Computed values

With DFT-PBEsol, we obtain for the cubic GeSe₂(110) surface [Pa-3] (4.8 Å film) an E_vac − E_CBM of 4.16 eV.
Calculations on the monoclinic ordered Sc₀.₅In₀.₅N(100) surface [C2/m] (20.6 Å film) with DFT-PBE yield an E_vac − E_CBM of 2.59 eV.
With HSE06@PBE, we obtain for a sheet of alpha-GeSe [Pnma] (2 layers) an E_vac − E_CBM of 3.30 eV. In the lab, GeSe (Pnma) shows an electron affinity of 4.27 eV (ionisation energy less the band gap).
With DFT-PBEsol, we obtain for the rhombohedral NaTaO₃(11-20) surface [R3c] (5.5 Å film) an E_vac − E_CBM of 1.89 eV.